| Crystal | Symmetry | System | lab value | Method | Remark | Result |
|---|---|---|---|---|---|---|
| geikielite (magnesium titanate) | R$\bar{3}$ | -3.6% uniaxial deformation along [1$\bar{1}$00] | unstrained MgTiO3 (R-3): highest zone-centre phonon = 714 cm⁻¹ (powder, 293 K, Raman spectroscopy) | r2SCAN | without LO-TO splitting | top zone-centre optical mode 734 cm^-1 |
| N3Cl | Cmc21 | at 8 GPa | - | HSE06+D3 | - | maximum first-shell bond length around chlorine 1.707 Å; volume strain ε$_V$ -30.34 % |
| As$_3$BN$_4$ | P$\bar{4}$3m | - | - | sX-LDA | - | theoretical bandgap energy 0.0 eV |
| ordered Zr$_{0.5}$Ti$_{0.5}$PdCuAl | P$\bar{4}$m2 | - | - | MS-PBEl | - | volume 15 Å³ per atom |
| InBSb$_2$ | P$\bar{4}$m2 | -2% uniaxial deformation along [100] | - | HSE06 | - | theoretical bandgap energy 0.0 eV |
| ordered Na$_{1.75}$Li$_{0.25}$Te | P$\bar{4}$3m | - | - | HSE06 | - | theoretical bandgap energy 3.0 eV |
| hafnon (hafnium silicate) | - | - | HfSiO4 (amorphous): band gap = 6.0 eV | RS-DDH | - | theoretical bandgap energy 8.1 eV |
| ordered Ga$_{1.5}$Al$_{0.5}$PN | Amm2 | - | - | r2SCAN0 | - | theoretical lowest direct bandgap 1.329 eV |
| PtPdSn$_4$ | P4/mmm | - | - | PET-OMAD-S (machine-learned potential) | - | lowest zone-center optical phonon frequency (negative if imaginary) 66.98 cm^-1 |
| InGaNAs | P3m1 | - | - | BEEF-vdW | - | heat of formation 0.0 eV/atom |
| chalcopyrite-type CuPN$_2$ | - | - | - | DSH | - | theoretical lowest direct bandgap 4.545 eV |
| ordered In$_{0.6}$Al$_{0.4}$P$_{0.4}$As$_{0.6}$ | R3m | +1% biaxial (0001) strain at constant perpendicular cell length | - | r2SCAN | - | strain energy per atom 2.544 meV/atom; average in-plane normal stress (+ tensile, − compressive) 1.587 GPa |
| Mg$_2$Pb$_2$SnS$_5$ | R3m | - | - | MACE-MPA-0 (machine-learned potential) | without LO-TO splitting | top zone-centre optical mode 291 cm^-1 |
| LuAu4Sn | P6/mmm | - | - | PET-OMat-S (machine-learned potential) | - | bulk modulus B 88 GPa |
| ilmenite-type ZnSiO3 | R-3 | -2.25% uniaxial strain along [1-100], other dimensions held | - | MACE-MPA-0 (machine-learned potential) | without LO-TO splitting | top zone-centre optical mode 772 cm^-1 |
| ordered MgS$_{0.2}$Se$_{0.8}$ | I4/mmm | +1.5% biaxial (001) strain at constant perpendicular cell length | - | BEEF-vdW | - | strain energy per atom 4.058 meV/atom; average in-plane normal stress (+ tensile, − compressive) 2.051 GPa |
| Mo$_4$AlSnC$_2$ | P$\bar{6}$m2 | - | - | PBEsol | - | electronic DOS in a window of about ±0.2 eV centered on the Fermi energy 0.677 states/eV per atom |
| Na$_3$P (sodium phosphide) | P6/mmm | - | Na3P (P63/mmc): volume = 23.32 Å³/atom (165 K, diffraction) | LDA | - | volume 29 Å³ per atom |
| CoSnSi | F-43m | - | - | N12 | without LO-TO splitting | top zone-centre optical mode 252 cm^-1 |
| ZnMoO$_4$ (zinc molybdate) | I4$_1$/a | at a pressure of 8 GPa | ZnMoO4 (P-1) at ambient pressure: volume = 14.27 Å³/atom (diffraction) | HSE06 | - | volume 10 Å³ per atom |
| ordered IrPTe$_{0.75}$S$_{0.25}$ | R3 | (0001)-plane biaxial strain: +3% | - | HISS | - | theoretical bandgap energy 2.0 eV |
| EuAg2Si2 | I4/mmm | - | - | optPBE-vdW | - | electronic DOS in a window of about ±0.2 eV centered on the Fermi energy 1.343 states/eV per atom; spin polarisation of the electronic states near the Fermi level 78.58 %; maximum atom-resolved spin moment 6.491 μB |
| Fe$_3$PdP | Pm$\bar{3}$m | - | - | PET-OMat-S (machine-learned potential) | - | elastic modulus C$_{11}$ 239.4 GPa; elastic modulus C$_{12}$ 34.80 GPa; elastic modulus C$_{44}$ -18.80 GPa |
| anti-CdI2-type dititanium oxide | - | +2% uniaxial deformation along [1$\bar{1}$00], cell otherwise fixed | - | r2SCAN+D3(BJ)-ATM | - | electronic DOS in a window of about ±0.2 eV centered on the Fermi energy 0.324 states/eV per atom; average electron speed at the Fermi level 4.193 10⁵ m/s; strain energy per atom 5.330 meV/atom; uniaxial tensile stress (negative in compression) 6.988 GPa |
| CaAuLiGe$_2$ | I$\bar{4}$m2 | - | - | PET-OMat-S (machine-learned potential) | without LO-TO splitting | top zone-centre optical mode 351 cm^-1 |
| WTlOBr4 | C2/m | - | - | LDA | - | electronic DOS in a window of about ±0.2 eV centered on the Fermi energy 0.853 states/eV per atom |
| ordered Cs$_{0.2}$K$_{0.6}$Na$_{0.2}$H | Cm | - | - | LDA | - | hole conductivity effective mass (directional harmonic mean) 1.475 m0 |
| Cs$_2$HgIBr$_3$ | Immm | - | - | LDA | - | bulk modulus B 21 GPa |
| CaTiO$_3$ (calcium titanate) | Imma | - | CaTiO3 (Pnma): volume = 11.18 Å³/atom (diffraction) | r2SCAN | - | volume 11 Å³ per atom |
| Rh2Cu | I4/mmm | on the lattice of Au2Cu | - | TM | - | electronic DOS in a window of about ±0.2 eV centered on the Fermi energy 1.705 states/eV per atom; average electron speed at the Fermi level 2.576 10⁵ m/s |
| Nb$_5$Rh | P2/m | - | - | r2SCAN | - | electronic DOS in a window of about ±0.4 eV centered on the Fermi energy 0.815 states/eV per atom |
| Y$_3$ScO | Pm$\bar{3}$m | - | - | BEEF-vdW | - | Poisson's ratio (Hill) 0.340; longitudinal wave velocity of the polycrystalline aggregate 4.586 km s⁻¹; isotropic aggregate V$_S$ 2.260 km s⁻¹; Debye temperature from elastic constants 264.7 K |